Calculations on substitutional Ag on the Pd site (site 3 of 3) in Pd5Zn6 (C2/m, monoclinic) (substitution level 1/15) with HSE06 yield a density of states within about 0.4 eV of the Fermi level of 0.254 states/eV per atom.

With r²SCAN, we obtain for a neutral Nb-on-Al antisite (site 6 of 6) in TaNb3Al12 (P2/m) (32-atom cell) a density of states within about 0.4 eV of the Fermi level of 0.224 states/eV per atom.

With PBEsol, we obtain for a (110)-oriented HfPd2Cu surface (P4/mmm, tetragonal) (4.7 Å thick film) (remark: doubtful) a density of states within about 0.2 eV of the Fermi level of 0.429 states/eV per atom.

Calculations on substitutional Ge on the Ga site in SrIn6Ga2 (P4/mmm, tetragonal) (substitution level 1/8) with HSE06 yield a substitution energy of 0.2 eV.

In the lab, CrB2 (P6/mmm) shows a work function of 3.2 eV (298 K). With LDA, we obtain for the (11-20) surface of AlB2-type CrB2 (P6/mmm) (7.4 Å film) a work function of 5.8 eV.

Calculations on a (110)-oriented MgHf4Zn5 surface (P4/mmm, tetragonal) (9.1 Å thick film) with r²SCAN yield a mean distance to the nearest neighbour of 2.786 Å, a distance between the film's outermost nuclei of 7.324 Å and a shortest distance between two atoms of 2.736 Å.

With r²SCAN, we obtain for a neutral missing P atom (next to 1 Ga and 3 In) in In2Ga4P3Sb3 (P3m1, trigonal) (periodic cell with 48 atoms) a mean outward shift of the defect site's first shell of neighbours of -0.331 Å and a largest shift of a host atom of 0.477 Å.

Calculations on Co4Pt3 (I4/mmm, tetragonal) with EAM (force field) (remark: without LO-TO splitting) yield a top optical phonon of 277 cm⁻¹.

Calculations on YZn3P3 (P63/mmc, hexagonal) with GAM (remark: doubtful: the cells may differ in a second way, such as a distortion that only some of them made, so their differences needn't come from the stated change) yield a computed widest gap near the Fermi level of 0.534 eV.

Calculations on substitutional Y on the Bi site in Bi2Si3O9 (P63/m, hexagonal) (substitution level 1/4) with HSE06 yield a substitution energy of -6.1 eV.

With LDA, we obtain for substitutional S on the Te site (site 1 of 2) in Y8GeAs3Te4 (R-3m, rhombohedral) (substitution level 1/8) a density of states within about 0.4 eV of the Fermi level of 0.331 states/eV per atom.

With MS-B86bl, we obtain for a (0001)-oriented V2WMo2 surface (R-3m, rhombohedral) (17.7 Å thick film) a density of states within about 0.2 eV of the Fermi level of 0.737 states/eV per atom.

With r²SCAN, we obtain for substitutional F on the O site in a sheet of NiO2 (substitution level 1/24) (remark: doubtful: differences from other cells or methods may come from unequal k-meshes, smearings or other settings) a computed widest gap near the Fermi level of 1.078 eV and a computed gap between filled and empty levels of 0.251 eV.

With PBEsol, we obtain for a (100)-oriented Ni6SnTeSe surface (I4mm, tetragonal) (5.6 Å thick film) (remark: doubtful: the cells may differ in a second way, such as a distortion that only some of them made, so their differences needn't come from the stated change) a surface energy of 1.1 J/m².

With PET-MAD-S 1.6 (machine-learned potential), we obtain for a neutral missing W atom in Nb2WSi6 (C222, orthorhombic) (36-atom simulation cell, with respect to the elemental phases) a defect formation energy of 3.0 eV.

Calculations on a neutral Ge-on-Pd antisite (4-fold site) in CaPd2GaGe (P4/nmm) (30-atom cell, from the pure elements) with BEEF-vdW (remark: doubtful: it includes the strain energy of another functional's geometry) yield a defect formation energy of 1.1 eV.

With r²SCAN+rVV10, we obtain for substitutional Rb on the Cs site in Cs2NiP2S6 (P21/c, monoclinic) (substitution level 1/8) a net spin moment of the cell of 8 μB and a largest spin moment on one atom of 1.454 μB.

With MACE-MPA-0 (machine-learned potential), we obtain for a neutral missing Ge atom (site 3 of 3) in Ge3Si2 (C2/c, monoclinic) (Ge-rich limit, 50-atom supercell) a defect formation energy of 2.3 eV.

Calculations on a (100)-oriented BaMg2AuAg surface (I4mm, tetragonal) (4.5 Å thick film) with r²SCAN+SOC yield a computed band gap of 0.0 eV.

Calculations on a neutral In vacancy (site 2 of 2) in In2GaN3 (P31m) (36-atom cell) with PBEsol+D3 (remark: doubtful: the moment doesn't fit the electron count, so bands are partly filled on this k-mesh) yield a net spin moment of the cell of 2.861 μB and a largest spin moment on one atom of 0.234 μB.

With r²SCAN+SOC, we obtain for SrAu3Sn3 (Pmmn, orthorhombic) a density of states within about 0.4 eV of the Fermi level of 0.310 states/eV per atom.

With r²SCAN, we obtain for the (110) surface of Ra2TlTaO6 (Fm-3m) (6.0 Å film) an ionization potential of 5.6 eV.

With HSE06, we obtain for a neutral missing As atom in K2AuAsS4 (P21/m, monoclinic) (periodic cell with 32 atoms) a computed widest gap near the Fermi level of 1.579 eV and a computed gap between filled and empty levels of 0.000 eV.

In experiments on ErIr2Si2 (I4/mmm), the ordered moment is 8.76 μB (for Er, neutron diffraction and Mössbauer study). With TASK, we obtain for ErIr2Si2 (I4/mmm, tetragonal) a density of states within about 0.4 eV of the Fermi level of 0.686 states/eV per atom, a spin polarisation near the Fermi level of -62.90 % and a largest spin moment on one atom of 2.686 μB.

Calculations on Cu2NiGeS4 (Fmm2, orthorhombic) with MACE-MPA-0 (machine-learned potential) yield a volume of 18 Å³ per atom.

Calculations on a neutral missing Zn atom (site 2 of 4) in Zn6S5Te (R3, rhombohedral) (periodic cell with 24 atoms) with WC yield a computed widest gap near the Fermi level of 1.521 eV and a computed gap between filled and empty levels of 0.000 eV.

With HSE06, we obtain for the (0001) surface of Cu3In (P63/mmc) (10.7 Å film) (remark: doubtful: it includes the strain energy of another functional's geometry) a surface energy of 1.0 J/m².

Calculations on a neutral missing S atom in PdNi2S4 (I41/amd, tetragonal) (periodic cell with 28 atoms) with LDA yield a density of states within about 0.4 eV of the Fermi level of 0.539 states/eV per atom.

With PBEsol, we obtain for MnAuSe4 (P2/m, monoclinic) an energy of formation of -0.2 eV per atom.

With PBEsol, we obtain for a (11-20)-oriented CoNiW2P4 surface (P-3m1, trigonal) (8.2 Å thick film) a surface energy of 2.4 J/m².

Calculations on a neutral Si vacancy in Zr2Cr3Si (P63/mmc) (36-atom cell) with N12 yield a density of states within about 0.4 eV of the Fermi level of 1.051 states/eV per atom.

With HSE06, we obtain for substitutional Ag on the Ir site in TiIr2Al8 (Immm, orthorhombic) (substitution level 1/6) a density of states within about 0.4 eV of the Fermi level of 0.187 states/eV per atom.